[HSE12] ordered Mg0.25Cd0.25Zn0.5 in I4/mmm: DOS within ~0.2 eV of EF = 0.254 states/eV per atom
[r²SCAN] MoTa7 in Cmmm: lowest optical phonon frequency at Γ (imaginary shown as negative) = 94.25 cm-1
[r²SCAN] Re in Pm-3n: V/N = 14.9 Å³/atom [observed: Re (P63/mmc): volume 14.71 Å³/atom (diffraction)]
[GGA-PBEsol] NbNi2In in P4/mmm: elastic stiffness coefficient c13 = 113.6 GPa, elastic stiffness coefficient c33 = 227.3 GPa, elastic stiffness coefficient c44 = 45.26 GPa, isotropically averaged Drude plasma energy = 4.296 eV, in-plane Drude plasma frequency = 3.981 eV, free-carrier plasma energy in the c direction = 4.866 eV
[HSE] CuLaPdY in F-43m, on the lattice of YScPdCu: DOS within ~0.2 eV of EF = 0.596 states/eV per atom, Fermi-surface average of vF = 4.843 10⁵ m/s
[DFT-LDA] CCoN2 in P63/mmc, -3% biaxial strain in the (0001) plane: V/N = 8.0 Å³/atom
[r²SCAN] Cu3Mg2S4Te in R3m, +3% uniaxial strain along [0001]: V/N = 21.2 Å³/atom
[GGA-PBEsol] AgInGeSe4 in I-4, +1.5% uniaxial strain along [001] (remark: without LO-TO splitting): top zone-centre optical mode = 270 cm-1